[HSE06 hybrid DFT] EuOH (R-3m), -4.5% biaxial strain in the (0001) plane: net magnetization = 2.00 Bohr magnetons per atom
[PET-OMat-S (machine-learned potential)] PdTa2 (I4/mcm) (remark: without LO-TO splitting): highest optical phonon frequency at Γ = 313 cm^-1
[r2SCAN meta-GGA] Sc2BaS2Se2 (Cccm): mean atomic volume = 30.4 Å³/atom
[rVV10] Ge2Bi2Se5 (R3m): enthalpy of formation = -0.30 eV atom⁻¹
[rev-vdW-DF2] TiZr2Al (I4/mmm): mean atomic volume = 19.4 Å³/atom
[PET-MAD-S 1.6 (machine-learned potential)] Au5ZrSb (P4/mmm): lowest zone-centre optic mode frequency (negative when imaginary) = 47.53 cm^-1
[MACE-MPA-0 (machine-learned potential)] Pd2AuSbSn (P3m1): mean atomic volume = 20.3 Å³/atom
[PET-OMat-S (machine-learned potential)] Fe2La2O3S2 (I4/mmm) (remark: without LO-TO splitting): highest optical phonon frequency at Γ = 506 cm^-1
[r2SCAN+D3(BJ)] Ge (germanium), at 2 GPa: mean atomic volume = 22.0 Å³/atom [experiment: Ge (Fd-3m) at ambient pressure: volume = 22.63 Å³/atom (298 K, diffraction)]
[MACE-MPA-0 (machine-learned potential)] InAl3Ni2 (Pn-3m): S-wave velocity of the polycrystalline material = 2.819 km/s, θD from the mean sound velocity = 368.7 K
[DFT (PBEsol)] AgYMg2 (F-43m): incompressibility = 56 GPa
[DFT (PBEsol)] Sr2RuGa (R3m), -0.75% biaxial strain in the (0001) plane: lowest zone-centre optic mode frequency (negative when imaginary) = 73.66 cm^-1
[DFT (PBEsol)] GdTeSe2O (P4/nmm), +2.4% shear strain between [100] and [001]: DOS within ~0.2 eV of EF = 0.141 states/eV per atom, spin polarization P close to the Fermi level = 0.44 %, maximum site-projected spin moment = 6.854 Bohr magnetons, ΔE vs. the undeformed cell = 0.684 meV/atom, shearing stress = 0.428 GPa
[HSE06 hybrid DFT] ZnMgSe2 (P3m1): calculated min. direct gap = 2.753 eV
[PBEsol+SOC] AgNi5 (Cmmm): net magnetization = 0.45 Bohr magnetons per atom
[r2SCAN meta-GGA] WC-type molybdenum mononitride: incompressibility = 370 GPa [experiment: MoN (hexagonal delta, P63mc): bulk modulus = 335 GPa (powder, synchrotron XRD in diamond-anvil cell)]